DFT results

Task: estimate the DSH result for ZnReO3 (space group R-3, rhombohedral).
Answer: calculated smallest direct gap 1.205 eV

Task: estimate the rev-vdW-DF2 result for gamma-GaSe.
Answer: volume 25 Å³/atom
In the lab, GaSe (P63/mmc) shows a volume of 24.13 Å³/atom (diffraction).

Q: What does PBEsol give for Sr6AsN (space group C2/m, monoclinic) (uniaxially strained by -1% along [100])?
A: The volume is 38 Å³/atom.

Q: What does PBEsol give for NbCd3 (space group Pm-3m, cubic)?
A: The volume is 19 Å³/atom.
Measurements on NbCd3 (Pm-3m) find a volume of 18.72 Å³/atom (diffraction).

Q: What does r2SCAN+D3(BJ) give for As2Se3 (space group P-3m1, trigonal) (at 4 GPa)?
A: The lowest optical phonon at the zone centre (negative if imaginary) is 74.58 cm⁻¹.

Q: What does TASK give for Sb4S5 (space group P21)?
A: The calculated smallest direct gap is 2.235 eV.

Task: estimate the r2SCAN result for Ba2CoIn (space group R3m, rhombohedral).
Answer: energy of formation 0.1 eV/atom

Task: estimate the r2SCAN result for Mg2Sc3Ag (space group P4/mmm).
Answer: energy of formation -0.1 eV/atom

Q: What does PBEsol give for PbSi3 (space group Fmm2, orthorhombic) (lattice fixed to that of SnSi3)?
A: The density of states within about 0.2 eV of the Fermi level is 0.068 states/eV per atom.

Q: What does BEEF-vdW give for ordered RhSn1.5Ge0.5 (space group Fmm2, orthorhombic)?
A: The density of states within about 0.2 eV of the Fermi level is 0.448 states/eV per atom.

Q: What does PBEsol give for AgIr7 (space group P4/mmm) (-0.5% biaxial strain in the (110) plane)?
A: The density of states within about 0.2 eV of the Fermi level is 0.850 states/eV per atom, the energy relative to the unstrained cell is 1.212 meV/atom and the mean in-plane stress, positive in tension is -2.767 GPa.

Task: estimate the HSE06 result for K3NaSiCN4 (space group Cm, monoclinic) (remark: doubtful: it includes the strain energy of another functional's geometry).
Answer: energy of mixing from K4SiCN4 and Na4SiCN4 in the C2/m structure 18.41 meV/atom

Task: estimate the r2SCAN result for K2NiCl4 (space group P4/mmm, tetragonal).
Answer: shear modulus (Hill average) 9.86 GPa, Young's modulus (Hill average) 24.57 GPa, elastic constant C11 35.26 GPa, elastic constant C12 4.09 GPa, elastic constant C13 9.59 GPa and elastic constant C33 28.42 GPa

Q: What does N12 give for Ir4In4AlB (space group C2/m, monoclinic) (remark: doubtful: the cell and its end members may not have kept one structure)?
A: The energy of mixing from Ir2In2B and Ir2In2Al in the Immm structure is -23.09 meV/atom.

Q: What does r2SCAN give for NbInGa (space group Cmcm)?
A: The lowest optical phonon at the zone centre (negative if imaginary) is 73.58 cm⁻¹.

Q: What does HSE03 give for RuCoNiAl3 (space group P4mm, tetragonal) (biaxially strained by +2% in the (110) plane)?
A: The volume is 12 Å³/atom.